According to r2SCAN, Cu5(SeO3)4Cl2 [No. 14] has an atomic volume of 15.0 Å3/atom. Experimentally, it has a volume of 14.88 Å³/atom (293 K, diffraction).
According to r2SCAN+U, Cs2NpF6 [P-3m1] has an atomic volume of 20.9 Å3/atom.
At the r2SCAN level, Gd2Te4SO14 [P-1] shows an atomic volume of 14.8 Å3/atom. As measured, it has a volume of 14.42 Å³/atom (100 K, diffraction).
At the r2SCAN level, CuPt4Se8 [No. 216] shows an atomic volume of 22.0 Å3/atom.
According to r2SCAN, Sc3Ni8Sb [No. 160] has an atomic volume of 13.4 Å3/atom.
At the r2SCAN level, LaY2Fe9 [No. 166] shows an atomic volume of 16.2 Å3/atom.
According to r2SCAN, Ti4Nb2In2C [No. 139] has an atomic volume of 16.6 Å3/atom.
At the r2SCAN+rVV10 level, Ca8P5 [No. 38] shows an atomic volume of 25.3 Å3/atom.
According to r2SCAN, Ni9Al2Sb [P4/mmm] has an atomic volume of 11.5 Å3/atom.
According to r2SCAN+rVV10, KYSe2 [No. 166] has an atomic volume of 28.5 Å3/atom.
According to r2SCAN+U, K3SrPu2O9 [Cm] has an atomic volume of 16.3 Å3/atom.
According to r2SCAN, CrIr2Zn [No. 123] has an atomic volume of 13.6 Å3/atom.
At the r2SCAN level, LiAsF6 [No. 148] shows an atomic volume of 11.5 Å3/atom.
According to r2SCAN, Sc8CTe4Se3 [No. 166] has an atomic volume of 21.8 Å3/atom.
At the r2SCAN level, NbW3 [No. 225] shows an atomic volume of 16.3 Å3/atom.
According to r2SCAN, MnNi2Rh [No. 119] has an atomic volume of 12.1 Å3/atom.